## rhombohedral CoZnO2 in #166
r2SCAN+U results
volume: 9.7 Å³/atom

## CaGaGe in P63/mmc
DFT-PBEsol results
volume: 21.5 Å³/atom
lab value: volume = 22.31 Å³/atom (diffraction)

## Sb2SeS2 in R3m
r2SCAN+rVV10 results
volume: 25.2 Å³/atom

## LaSb2O4I in P4/mmm
r2SCAN+rVV10 results
volume: 18.1 Å³/atom

## monoclinic ordered TeI0.5Br0.5 in #12
HSE06+D3 results
volume: 34.7 Å³/atom

## triclinic KAuI4O12 in #1
DFT-r2SCAN results
volume: 16.6 Å³/atom

## tetragonal Sn2AlCuP4 in #82
DFT-HSE06 results
volume: 22.1 Å³/atom

## trigonal SnCSb in #164
r2SCAN+rVV10 results
volume: 23.6 Å³/atom

## monoclinic W7Ba5Rb4O28 in #3
DFT-r2SCAN results
volume: 18.8 Å³/atom

## orthorhombic VUNaO6 in #63
r2SCAN+rVV10 results
volume: 16.2 Å³/atom

## rhombohedral Y2AgNaS4 in #166
DFT-r2SCAN results
volume: 22.1 Å³/atom

## tetragonal MoNb2Ge in #131
DFT-r2SCAN results
volume: 16.3 Å³/atom

## monoclinic TiBeO3 in #9
DFT-r2SCAN results
volume: 11.8 Å³/atom

## SnSbSe2Cl in R3m
r2SCAN+rVV10 results
volume: 27.8 Å³/atom

## Tl in Im-3m
r2SCAN+rVV10 results
volume: 29.0 Å³/atom
lab value: volume = 29.25 Å³/atom (diffraction)

## cubic Rh5Mg3 in #229
DFT-r2SCAN results
volume: 14.5 Å³/atom